compound	symmetry	experimental value	functional	remark	formation energy [eV/atom]
PbSnO2	Pmn21	-	PBE	doubtful: it includes the strain energy of another functional's geometry	-1.07
ordered Al0.25Ga0.75As0.25P0.75	R3m	-	r2SCAN	-	-0.55
Ti2MgO5	Cmc21	Ti2MgO5 (Cmcm): formation enthalpy -3.251 eV/atom (298 K, NIST-JANAF thermochemical tables)	PBE	-	-3.01
MnMgO2	P3m1	-	PBEsol	doubtful	-1.92